First-principles data

PET-MAD-S 1.6 (machine-learned potential) run on PbMgSSe (R-3m, rhombohedral) finished: volume = 23.4 Å³/atom
DFT-LDA run on Au2In2SnSb (R3m, rhombohedral) finished: volume = 23.7 Å³/atom
GGA-PBEsol run on MnV (Pm-3m, cubic) finished: volume = 11.4 Å³/atom [observed: volume 12.19 Å³/atom (diffraction)]
GGA-PBE run on Sr2Co2As3 (C2/m, monoclinic) finished: volume = 21.9 Å³/atom
optB88-vdW run on NaGaO2 (sodium gallate) (R-3m, rhombohedral) finished: volume = 12.9 Å³/atom [observed: NaGaO2 (Pna21): volume 13.12 Å³/atom (diffraction)]
r²SCAN run on Ni12AlP3 (P4/mmm, tetragonal) finished: volume = 10.5 Å³/atom
r²SCAN run on MnRhCoGe (F-43m, cubic) finished: volume = 12.8 Å³/atom
HSE run on Ag2ZnSiS4 (I-4, tetragonal), -3% (001) biaxial strain finished: volume = 20.6 Å³/atom
GGA-PBEsol run on SmCr2Si2 (I4/mmm, tetragonal) finished: volume = 15.7 Å³/atom
SevenNet-l3i5 (machine-learned potential) run on Mg2Co2Sn (P4/mbm) finished: volume = 16.4 Å³/atom
r²SCAN run on Pb3SnTe4 (C2/m, monoclinic), -0.5% (001) biaxial strain finished: volume = 34.0 Å³/atom
PET-OMat-S+D3(BJ) (machine-learned potential) run on La2O3 (lanthanum oxide) (Pnma, orthorhombic) finished: volume = 15.6 Å³/atom [observed: La2O3 (Ia-3): volume 18.62 Å³/atom (diffraction)]
r²SCAN+D3(BJ) run on CH8N4O4Te (P-1, triclinic) finished: volume = 9.2 Å³/atom
GGA-PBEsol run on Co3CuAl2 (P3m1, trigonal) finished: volume = 11.7 Å³/atom
BEEF-vdW run on PtAu (Pm-3m) finished: volume = 17.3 Å³/atom
r²SCAN+D3(BJ) run on Te3Se4 (C2/m, monoclinic), under 1.5 GPa pressure finished: volume = 28.4 Å³/atom
SOGGA run on Ag2Cu4Pt (Imm2, orthorhombic) finished: volume = 13.3 Å³/atom
GGA-PBEsol run on Co4PdPt (Cm, monoclinic), spin polarisation off finished: volume = 11.7 Å³/atom
GGA-PBEsol run on Ni2CdZnSe4 (I-42m) finished: volume = 21.3 Å³/atom
GGA-PBEsol run on SnPb2O4 (Pmc21, orthorhombic) finished: volume = 18.1 Å³/atom
r²SCAN run on Sr2Pt4SnGeSi2 (P-4m2, tetragonal), under 16 GPa pressure finished: volume = 17.8 Å³/atom
GGA-PBEsol run on mu-Ta7Ni6 finished: volume = 14.0 Å³/atom
GGA-PBEsol run on Pd3Au3In2 (Pmmm, orthorhombic), uniaxially strained by -1% along [001] finished: volume = 16.6 Å³/atom
N12 run on Hg5BeS3Se3 (P3m1) finished: volume = 25.5 Å³/atom